EAM (force field) predicts that Ni2Pt7Co3Fe2 (#99) has a bulk elastic modulus of 222 GPa.

revPBE gives L12 Ir3Hf a bulk elastic modulus of 268 GPa. In the lab, it shows a bulk modulus of 297.9 GPa (sound velocity).

optB88-vdW gives rocksalt HfN a bulk elastic modulus of 272 GPa. Experiment gives HfN (Fm-3m) a bulk modulus of 260 GPa.

r²SCAN gives B2 LuMg (#221) a bulk elastic modulus of 48 GPa.

PET-OMAD-S (machine-learned potential) predicts that B3N2P (#44) has a bulk elastic modulus of 265 GPa.

PBEsol predicts that Cu2GaAlO4 (P-3m1) has a bulk elastic modulus of 174 GPa.

PBE+D3(BJ) predicts that 2H-ZnSe has a bulk elastic modulus of 63 GPa. In the lab, ZnSe (zincblende, F-43m) shows a bulk modulus of 64.7 GPa (low-temperature limit).

PET-OMAD-S (machine-learned potential) predicts that HgInGaTe4 (I-4) has a bulk elastic modulus of 26 GPa.

PET-OMat-S (machine-learned potential) gives Al (Fm-3m) (started as I4/mmm) a bulk elastic modulus of 76 GPa. Measurements on it find a bulk modulus of 70 GPa.

r²SCAN gives Al2AsSb (#115) a bulk elastic modulus of 64 GPa.

PET-MAD-S 1.6 (machine-learned potential) gives ZnPbMgS3 (#156) a bulk elastic modulus of 75 GPa.

LDA predicts that Cd6S5Se (P3m1) has a bulk elastic modulus of 66 GPa.

r²SCAN gives ReSTe (#216) a bulk elastic modulus of 80 GPa.

PBEsol gives Zn2SeTe (P3m1) a bulk elastic modulus of 56 GPa.

MACE-MPA-0 (machine-learned potential) gives ScFeO3 (#155) (remark: not the ground state) a bulk elastic modulus of 173 GPa.

PW91 predicts that AlScO3 (#161) has a bulk elastic modulus of 180 GPa. Experiment gives AlScO3 (orthorhombic perovskite, Pnma) a bulk modulus of 218 GPa (298 K).

PET-OMat-S (machine-learned potential) gives WTiGe (#189) a bulk elastic modulus of 185 GPa.

AM05 gives Cu2InGaO4 (P-3m1) a bulk elastic modulus of 142 GPa.

PBEsol predicts that cubic spinel Ge2SiN4 has a bulk elastic modulus of 261 GPa.

MACE-MPA-0 (machine-learned potential) gives Sr3TiO5 (I4/mcm) a bulk elastic modulus of 72 GPa.

r²SCAN gives Ga4SbAs3 (#215) (on the lattice of In4SbAs3) a bulk elastic modulus of 19 GPa.

SevenNet-l3i5 (machine-learned potential) predicts that NbTaLiAgO6 (#146) has a bulk elastic modulus of 99 GPa.

PET-OMat-S (machine-learned potential) predicts that Al4AgNiMn2 (#47) has a bulk elastic modulus of 127 GPa.

PET-OMat-S (machine-learned potential) gives Sn2Re5ScC2 (#139) a bulk elastic modulus of 229 GPa.